formula; space group; case; experiment; functional; remark; result
zinc-blende CdSe; F-43m; +2% biaxial strain in the (110) plane; -; bond-order (force field); -; "energy relative to the unstrained cell 5.980 meV/atom; mean in-plane stress, positive in tension 1.723 GPa"
MgSc2Rh; P4mm; at 6 GPa; -; PBEsol; -; "density of states within about 0.2 eV of the Fermi level 0.851 states/eV per atom; mean Fermi velocity 1.971 10⁵ m/s; spin polarisation near the Fermi level 35.70 %; largest spin moment on one atom 0.512 μB"
tetragonal WSrS4; I41/a; -; -; PET-OMat-S (machine-learned potential); -; bulk modulus 31 GPa
hexagonal K3As (potassium arsenide); P63/mmc; -; -; GW (G0W0@PBE); -; theoretical smallest direct gap 0.503 eV
orthorhombic Al5InAs6; C222; -; -; HSE06; without LO-TO splitting; highest zone-center phonon frequency 387 cm⁻¹
cubic NiRuSc2; Fm-3m; -; -; PBEsol; -; volume 16 Å³ per atom
orthorhombic nickel germanide; Pnma; -; volume = 13.40 Å³/atom (diffraction); HSE06; -; volume 13 Å³ per atom
orthorhombic Cu3SeF2; Immm; -; -; PBEsol; -; density of states within about 0.2 eV of the Fermi level 0.248 states/eV per atom
orthorhombic YLaCd; Cmcm; -; -; PBEsol; -; resistivity at 300 K 68 μΩ cm
rhombohedral NiPt; R-3m; (11-20)-plane biaxial strain: -1%; -; LDA; -; volume 13 Å³ per atom
2H-CuYO2; P63/mmc; -; CuYO2 (phase not stated): optical gap = 3.5 eV; vdW-DF3-opt1; -; theoretical band gap 2.8 eV
monoclinic CoCa3C4; C2/m; (100)-plane biaxial strain: -0.5%; -; HSE06; -; density of states within about 0.2 eV of the Fermi level 0.212 states/eV per atom
cubic In2Mg6N; Fm-3m; -; -; r²SCAN+D3(BJ); doubtful; density of states within about 0.2 eV of the Fermi level 0.359 states/eV per atom
monoclinic In3Hg2CdSb3S3; Cm; -; -; PET-OMAD-S+D3(BJ) (machine-learned potential); -; bulk modulus 49 GPa
rhombohedral ZnCd2BeTe4; R3m; (0001)-plane biaxial strain: +3%; -; HSE06; -; volume 32 Å³ per atom
tetragonal Sn8Cu2AuIn; I4/mmm; -; -; SevenNet-l3i5 (machine-learned potential); -; formation energy 0.0 eV per atom